Simulation summary

Compound; Space group; Case; Method; Remark; Result; experiment
tetragonal HfNbSn(001) surface; No. 139; -; r²SCAN; -; surface energy 1.20 J/m2; -
monoclinic SrAl₂O₄; -; -; HSE06 with spin-orbit coupling where it matters, at 300 K; -; density-of-states mass of the electrons in HSE06 0.43 mₑ; -
Na4Ni5O10; P-1; -; r²SCAN+U; -; calculated least direct gap 0.74 eV; -
rock-salt NdTe; -; -; r²SCAN+rVV10; -; energy of formation -1.69 eV/atom; formation enthalpy = -72 kcal/mol (298 K)
orthorhombic Ga₂VO₄; No. 74; -; HSE; -; energy of formation -2.12 eV/atom; -
tetragonal Ta₃Ge(110) surface; No. 86; -; r²SCAN; -; surface energy 2.07 J/m2; -
pyrochlore Sc₂Ge₂O₇(111) surface; -; -; r²SCAN; may be polar; surface energy 1.94 J/m2; -
orthorhombic SrMgO₂(001) surface; No. 62; -; r²SCAN; -; surface energy 1.20 J/m2; -
cubic Ti₆InBi(211) surface; No. 200; -; RPBE; -; "adsorption energy of H by RPBE -1.00 eV; adsorption energy of OH by RPBE -2.163 eV; adsorption energy of H less that of OH by RPBE 1.17 eV"; -
tetragonal CaSmAlO₄; No. 107; -; HSE; 4f moments left out; net moment 0.00 μB/atom; -
perovskite LaInO₃; -; -; G₀W₀@r²SCAN (with r²SCAN's spin-orbit coupling added); -; "calculated least direct gap by G0W0 with spin-orbit coupling 4.69 eV; calculated excess of the least direct gap over the band gap by G0W0 with spin-orbit coupling 0.00 eV"; -
tetragonal HfSnO₄; No. 88; -; r²SCAN+rVV10; -; "density 8.91 g/cm³; energy above competing phases 80 meV/atom; cohesive energy 6.42 eV/atom"; -
tetragonal YAgTe₂; No. 113; -; r²SCAN; -; energy of formation -1.10 eV/atom; -
hexagonal Mg₈ZnN₆; No. 193; -; HSE; -; calculated band gap 2.20 eV; -
half-Heusler LiGaSn; F-43m; -; r²SCAN+rVV10; -; calculated band gap 0.00 eV; -
spinel ZnGa₂O₄; -; -; HSE; -; calculated band gap 4.42 eV; -
monoclinic Zr₂Ti₃Si₄(001) surface; No. 14; -; r²SCAN; -; work function 3.64 eV; -
B1 LiCl; -; -; an optimally tuned hybrid; -; calculated band gap 9.88 eV; band gap = 9.4 eV (NaCl structure)
ZrInAl; I41/amd; face: (1 1 6); r²SCAN; -; "surface energy of the lowest termination of (116) 1.01 J/m²; work function of the lowest termination of (116) 4.27 eV"; -
tetragonal CuMgInTe₃; No. 122; -; r²SCAN; -; volume 31.4 Å³/atom; -
tetragonal MoSi(103) surface; No. 129; -; r²SCAN; -; work function 4.46 eV; -
cubic Hf₃PSe₃(100) surface; No. 214; -; RPBE; -; adsorption energy of H by RPBE 0.32 eV; -
CaTi3N4; Pm-3m; (110) surface; r²SCAN+rVV10; -; work function 2.53 eV; -
monoclinic BiGaS₃; No. 14; -; r²SCAN+rVV10; -; volume 25.1 Å³/atom; -
rhombohedral Nb₃N₂; No. 167; -; r²SCAN+rVV10; -; net moment 0.00 μB/atom; -
MgCdZn2Te4; I-42m; -; HSE; -; calculated band gap 2.21 eV; -
Sr2GaSi; Amm2; -; r²SCAN; -; volume 29.4 Å³/atom; -
orthorhombic Y₃Ni; No. 62; -; r²SCAN; -; "largest atomic moment 0.08 μB; magnetisation 0.08 T; size of the spin polarisation at Fermi level 5 %; lead of parallel spins over the best other order 7 meV per magnetic atom"; -
hexagonal SrAgSb(101̄1) surface; No. 194; -; r²SCAN; -; ionization energy 2.89 eV; -
monoclinic GeP; No. 12; -; r²SCAN; -; volume 22.8 Å³/atom; volume = 20.75 Å³/atom (90 K, diffraction)
monoclinic K₄BaNb₅O₁₅; No. 12; -; r²SCAN; -; "shear modulus 120 GPa; Young's modulus 298 GPa"; -
orthorhombic Sc₂Se₃; No. 70; Mn_Sc defect; r²SCAN, against HSE06's band edges; -; "defect's donor level, below the conduction-band bottom 1.26 eV; defect's acceptor level, above the valence-band top 0.67 eV; defect's deepest level, from the nearer band edge 0.67 eV"; -